Calculated properties

Calculations on HoBi (Fm-3m) with HSE06 (remark: 4f levels left out) yield a calculated energy gap of 0.00 eV. Experiment gives it a band gap of 0 eV (metallic, no gap).
With HSE06, we obtain for CaZn2(PO4)2 (P-1, No. 2) a calculated energy gap of 5.89 eV.
Calculations on pyrite-type CoPS with r²SCAN yield a calculated energy gap of 1.41 eV. Experimentally, CoPS (pyrite-type derivative, tetragonal) has a band gap of 0.4 eV (298 K).
With HSE06, we obtain for Os(NH3)4(NO)Cl3 (I4mm, No. 107) a calculated energy gap of 3.91 eV.
Calculations on FePd2Zn (P4/mmm, No. 123) with HSE06 yield a calculated energy gap of 0.00 eV.
Calculations on Rb4Pa3US12 (Im-3m, No. 229) with HSE06 yield a calculated energy gap of 1.80 eV.
With HSE06, we obtain for ZnGaAlTe4 (I-4, No. 82) a calculated energy gap of 1.94 eV.
With HSE06, we obtain for Ag2PbF4 (I41/amd, No. 141) a calculated energy gap of 3.94 eV.
Calculations on RbIn2Sn2Br7 (Imm2, No. 44) with r2SCAN+rVV10 yield a calculated energy gap of 1.63 eV.
With HSE06, we obtain for Y3CoSi2 (Pnma, No. 62) a calculated energy gap of 0.00 eV.
Calculations on C12H18S6 (R-3) with HSE06 yield a calculated energy gap of 4.48 eV.
With HSE06, we obtain for Ag3NpF8 (I4/mmm, No. 139) a calculated energy gap of 0.94 eV.
Calculations on Sc2CHF (P3m1, No. 156) with HSE06 yield a calculated energy gap of 1.94 eV.
With HSE06, we obtain for SrYAgSe3 (Pnma) a calculated energy gap of 2.19 eV.
With HSE06, we obtain for SrMg2Sn2 (P21/m, No. 11) a calculated energy gap of 0.00 eV.
Calculations on La3Mo4O16F (P-1, No. 2) with r²SCAN yield a calculated energy gap of 4.00 eV.